Simulation summary

Compound	Space group	Functional	Volume per atom [Å3/atom]	experiment
hexagonal Zr6CoAs2	P-62m	r2SCAN	19.4	-
trigonal LaCuZnAs2	P3m1	r2SCAN	21.2	-
α-Sn	Fd-3m	r2SCAN	35.4	volume = 34.19 Å³/atom (diffraction)
monoclinic BaMg2Si2O7	C2/c	r2SCAN	13.2	volume = 13.19 Å³/atom (diffraction)
Nb3N2	R-3c	r2SCAN	12.4	-
Gd6NiTe2	P-62m	r2SCAN+rVV10	27.0	-
orthorhombic K2ZrO3 (potassium metazirconate)	Pnma	r2SCAN	17.8	volume = 18.20 Å³/atom (diffraction)
NaI·2H2O	P-1	r2SCAN+rVV10	14.8	volume = 15.19 Å³/atom (100 K, diffraction)